First-principles data

According to WC, C14 Co2Ta [P6_3/mmc, #194] has a DOS near E_F (about ±0.4 eV) of 1.397 states/eV per atom.
According to DFT-r2SCAN, Al3N4Sc [P3m1, #156] has a calculated minimum vertical band gap of 3.452 eV.
At the DFT-PBE level, Ge5Li18Si3 [P3m1, #156] shows a DOS near E_F (about ±0.4 eV) of 0.203 states/eV per atom.
At the LDA (VWN) level, Fe4Mn [I4/mmm, #139] (remark: doubtful) shows a net magnetization of 1.31 μ_B/atom.
At the HSE06@PBE level, Hf4O7S [P1, #1] (uniaxially strained by +1% along [010]) shows a calculated E_g of 4.76 eV.
According to MACE-MPA-0 (machine-learned potential), Cd3Ga2O6 [R3m, #160] (remark: without LO-TO splitting) has a highest Γ-point phonon frequency of 548 cm^-1.
According to PET-MAD-S 1.6 (machine-learned potential), C2MoTa [C2/m, #12] has a ΔE_f of -0.33 eV per atom.
According to PBE+D3, La2Cu2Mg [P4/mbm] has an average volume per atom of 24.2 Å³/atom. In experiments on it, the volume is 24.86 Å³/atom (diffraction).
At the DFT-r2SCAN level, hexagonal diplatinum silicide (uniaxially strained by +2.4% along [0001]) shows an a-axis length of 6.425 Å, a lattice parameter c of 3.701 Å, a ρ_calc of 15.75 g cm⁻³, an average nearest-neighbor distance of 2.400 Å, a shortest center-to-vertex distance in the Pt coordination polyhedron of 2.355 Å and a maximum first-shell Pt–neighbour separation r_max of 2.880 Å. When unstrained Pt2Si (hP9, P-62m) is measured, a = 6.43 Å. When unstrained Pt2Si (β, Fe2P type, P-62m) is measured, the density is 16.271 g/cm³ (X-ray density).
At the PET-OMat-S (machine-learned potential) level, fluorite-type purple plague shows an average volume per atom of 18.5 Å³/atom. In experiments on it, the volume is 18.00 Å³/atom (diffraction).
According to DFT-PBEsol, Co6NbTa [P-6m2, #187] has an average volume per atom of 11.5 Å³/atom.
According to DFT-PBEsol, S5SeZn6 [P3m1, #156] has a calculated minimum vertical band gap of 1.595 eV.
At the DFT-PBE level, SnSi2 [Imm2] (+3.38% shear strain between [010] and [001]) (remark: doubtful: the gap is so narrow that the bands may be inverted) shows a hole effective mass (harmonic mean over directions) of 0.122 mₑ.
According to WC, Ge4S5Zn [I4/mmm, #139] has an average volume per atom of 19.0 Å³/atom.
At the DFT-PBEsol level, PPtSiTi [P4/nmm, #129] shows an average volume per atom of 14.6 Å³/atom.
According to rigid-ion Morse (force field), tetragonal zirconium dioxide (uniaxially strained by +1.5% along [001]) (remark: doubtful: this method may have relaxed the cell to another structure than the given one) has a frequency of the lowest Γ-point optical mode (negative values denote imaginary frequencies) of 420.5 cm^-1.